When LaMg₂ (space group Fd3̄m) (on the lattice of LaAl2) is calculated with DFT (r2SCAN), the electron-phonon coupling constant λ is 0.546 and the electrons' mean free path at 300 K is 4.334 nm.
When fcc Ir (space group Fm-3m) (+3.6% shear strain between [001] and [110]) is calculated with DFT-PBEsol, the electron-phonon coupling constant λ is 0.415 and the electrons' mean free path at 300 K is 8.734 nm. Measurements on unstrained Ir (Fm-3m) find an electron–phonon coupling constant of 0.34 (by McMillan's formula, from Tc and Debye temperature with mu* = 0.13).
When rock-salt LaS (space group Fm-3m) (at 1.5 GPa) is calculated with DFT-PBEsol, the electron-phonon coupling constant λ is 0.340 and the electrons' mean free path at 300 K is 8.473 nm.
When Ba (space group Im-3m) (at 1.5 GPa) is calculated with DFT (r2SCAN), the electron-phonon coupling constant λ is 0.280 and the electrons' mean free path at 300 K is 9.990 nm.
We ran DFT-PBEsol on perovskite-type BLuRh₃ (on the lattice of ScRh3B) and found that its electron-phonon coupling constant λ is 0.244 and its electrons' mean free path at 300 K is 7.559 nm.
We ran DFT-PBEsol on SiSr (space group Cmcm) (on the lattice of CaSi) and found that its electron-phonon coupling constant λ is 0.196 and its electrons' mean free path at 300 K is 9.490 nm.
When cubic NZr (+2.25% shear strain between [110] and [001]) is calculated with DFT-PBEsol, the electron-phonon coupling constant λ is 0.690 and the electrons' mean free path at 300 K is 6.109 nm. Measurements on unstrained NZr (Fm-3m) find an electron–phonon coupling constant of 0.67.
When B2 HfRu (space group Pm-3m) is calculated with DFT-PBEsol, the electron-phonon coupling constant λ is 0.115 and the electrons' mean free path at 300 K is 47.38 nm.
When Li (space group Im3̄m) (started as I-43d) is calculated with DFT-PBEsol, the electron-phonon coupling constant λ is 0.456 and the electrons' mean free path at 300 K is 11.48 nm. Measurements on Li (phase not stated) find an electron–phonon coupling constant of 0.4 (recommended thermodynamic lambda).
We ran DFT-PBEsol on fcc La (space group Fm-3m) (remark: doubtful) and found that its electron-phonon coupling constant λ is 3.208 and its electrons' mean free path at 300 K is 0.846 nm. Measurements on La (α, P63/mmc) find an electron–phonon coupling constant of 0.76.
We ran DFT-PBEsol on TaVMoP3 (space group P-6) (remark: doubtful) and found that its electron-phonon coupling constant λ is 0.220.
We ran DFT (r2SCAN) on rock-salt ScS (space group Fm-3m) and found that its electron-phonon coupling constant λ is 0.915 and its electrons' mean free path at 300 K is 2.601 nm. When it is measured, the electron–phonon coupling constant is 0.61 (rocksalt, ceramic, by McMillan's formula, specific heat with McMillan formula).